Simulation summary

Formula  Symmetry  Case  Method  Remark  Result  expt.
CsGeO6I  P312  -  mBEEF  -  calculated minimum direct band gap 3.353 eV  -
cubic InN  -  -  PBEsol  without LO-TO splitting  ω$_{max}$(Γ) 453 1/cm  InN (F-43m): highest zone-centre phonon = 457 cm⁻¹ (film, Raman scattering)
Cs₂Ta₂TeSSe₄  #1  -  r²SCAN-L  doubtful: it includes the strain energy of another functional's geometry  formation energy -1.1 eV atom⁻¹  -
PtZn2Cu4  I4/mmm  -  MACE-MPA-0 (machine-learned potential)  -  lowest optical-branch frequency at the BZ center (negative for an imaginary mode) 50.83 1/cm  -
MgHg$_2$Se$_2$Te  Imm2  -  N12  -  Voigt–Reuss–Hill shear modulus 14.31 GPa; isotropic Young's modulus in the Voigt–Reuss–Hill (VRH) scheme 38.55 GPa; Poisson's ratio (Hill) 0.347; polycrystalline longitudinal sound velocity 3.068 km s⁻¹; transverse sound velocity v$_t$ of the polycrystalline aggregate 1.484 km s⁻¹; elastic Debye temperature θ$_D$ 159.3 K  -
TeSeO6  R-3  +2.4% uniaxial strain along [0001]  N12-SX  -  calculated band gap 2.4 eV  -
HfV$_2$S$_2$Se$_3$Te  Cm  -  r²SCAN+D3(BJ)  -  Hf–neighbour distance averaged over the 6 closest atoms 2.622 Å; V–neighbour distance averaged over the 6 closest atoms 2.519 Å  -
Ca$_2$Zn$_3$La  P4/mmm  -  PBEsol  -  atomic volume 24 A^3/atom  -
LaY$_2$Rh$_3$C$_6$  C2  -  r²SCAN+D3(BJ)+SOC  doubtful: it includes the strain energy of another functional's geometry  formation energy -0.5 eV atom⁻¹  -
AsTeF  P63mc  -  SOGGA  -  ε$_∞$ (isotropic average) 11.11; n$_∞$ (orientational average) 3.333  -
As$_2$GeO$_5$  Cmc2$_1$  -  r²SCAN  -  calculated minimum direct band gap 2.904 eV  -
SnSiO$_4$  Cmmm  +2% axial strain along [001] at fixed cross-section  HSE06  -  calculated minimum direct band gap 3.829 eV  -